Within DFT-PBEsol, Cd6SiO8 in No. 225 (at a pressure of 2 GPa) is found to have a volume of 12.9 Å³ per atom.
LiTaTe2 in No. 194 was studied in DFT-PBEsol, where its volume equals 22.0 Å³ per atom.
orthorhombic perovskite ZnGeO3 was studied in DFT-r2SCAN, where its volume equals 9.3 Å³ per atom.
MoCrPt6 in No. 123 (under biaxial strain of +2% in the (100) plane) was studied in DFT-r2SCAN, where its volume equals 15.4 Å³ per atom.
Within DFT-PBEsol, SnSiCo6Ge4 in No. 191 is found to have a volume of 13.7 Å³ per atom.
MgGa2GeO6 in No. 146 was studied in DFT-r2SCAN, where its volume equals 9.7 Å³ per atom.
Ba3Sc2Bi4 in No. 12 (under biaxial strain of +1.5% in the (100) plane) was studied in DFT-PBEsol, where its volume equals 38.2 Å³ per atom.
Experimentally, MoSi2 (I4/mmm) has a volume of 13.42 Å³/atom (diffraction). β-MoSi2 was studied in BEEF-vdW, where its volume equals 13.5 Å³ per atom.
ReWCr10 in No. 2 was studied in DFT-HSE06, where its volume equals 11.9 Å³ per atom.
Within DFT-r2SCAN, ordered Ba0.8Ca0.2Te in No. 166 (under biaxial strain of +1.5% in the (0001) plane) is found to have a volume of 42.2 Å³ per atom.
W3ZrS6Te2 in No. 44 (uniaxially strained by -2% along [001]) was studied in r2SCAN+D3(BJ), where its volume equals 20.7 Å³ per atom.
Within PBEsol+D3, C14H4Br6N4 in No. 2 is found to have a volume of 14.4 Å³ per atom.